We ran WC on AgGaGeSe4 (I-4, no. 82) and found that its average volume per atom is 24.4 Å³/atom.

When Cu6SnWSe4S4 (Imm2, no. 44) is calculated with r2SCAN+SOC, the average volume per atom is 21.1 Å³/atom.

We ran r2SCAN on half-Heusler ScRhTe and found that its average volume per atom is 20.6 Å³/atom.

When RbAlSiO4 (I-4, no. 82) is calculated with PET-MAD-S 1.6 (machine-learned potential), the average volume per atom is 16.2 Å³/atom.

When Ca2Rh3Sb (R-3m, no. 166) is calculated with r2SCAN-L, the average volume per atom is 19.3 Å³/atom.

We ran PET-OMat-S+D3(BJ) (machine-learned potential) on Cs4BeBi2 (R-3m) and found that its average volume per atom is 51.2 Å³/atom.

We ran PBEsol on PdInSb (Fmmm, no. 69) and found that its average volume per atom is 20.6 Å³/atom.

We ran rVV10 on 1T-vanadium diselenide and found that its average volume per atom is 20.8 Å³/atom.

We ran TM on HfPtHg (P21/m, no. 11) and found that its average volume per atom is 18.4 Å³/atom.

We ran r2SCAN on AlB3P2As2 (P3m1, no. 156) (+2% (0001) biaxial strain) and found that its average volume per atom is 15.2 Å³/atom.

We ran AM05 on CdZrN2 (R-3m, no. 166) and found that its average volume per atom is 12.7 Å³/atom.

When In2Al3N5 (R3m, no. 160) (under 10 GPa) is calculated with r2SCAN, the average volume per atom is 11.8 Å³/atom.

We ran LDA on TiFeCoAl (F-43m) and found that its average volume per atom is 11.5 Å³/atom.

We ran PET-MAD-S 1.6 (machine-learned potential) on CsRb2AgF4 (Imm2) and found that its average volume per atom is 21.9 Å³/atom.

When Cd6Se5S (P31m, no. 157) is calculated with PBEsol, the average volume per atom is 27.5 Å³/atom.

When aluminum nitride (AlN) (F-43m, no. 216) is calculated with CHGNet 0.3.0 (machine-learned potential), the average volume per atom is 10.6 Å³/atom. Experimentally, AlN (P63mc) has a volume of 10.43 Å³/atom (diffraction).

When Ru2Cu (P63/mmc, no. 194) is calculated with AM05, the average volume per atom is 12.9 Å³/atom.

When fluorite titanium dioxide is calculated with PBE0, the average volume per atom is 9.1 Å³/atom. As measured, TiO2 (P42/mnm) has a volume of 10.40 Å³/atom (diffraction).

When Sc3Rh2In3 (P-62m) is calculated with PET-OMAD-S (machine-learned potential), the average volume per atom is 19.2 Å³/atom.

We ran PBEsol on CdSnSeTe (R3m) and found that its average volume per atom is 34.7 Å³/atom.

We ran SevenNet-0 (machine-learned potential) on BaGaGeF (P4/nmm) and found that its average volume per atom is 22.9 Å³/atom.

We ran vdW-DF-C09 on CaAuZn2Ge (I4mm) and found that its average volume per atom is 18.9 Å³/atom.

When Mg3RhGa2 (Immm, no. 71) (uniaxial strain ε = -2% along [100]) is calculated with r2SCAN, the average volume per atom is 17.8 Å³/atom.

We ran r2SCAN+rVV10+SOC on AuRhIn2 (P4/mmm, no. 123) and found that its average volume per atom is 17.7 Å³/atom.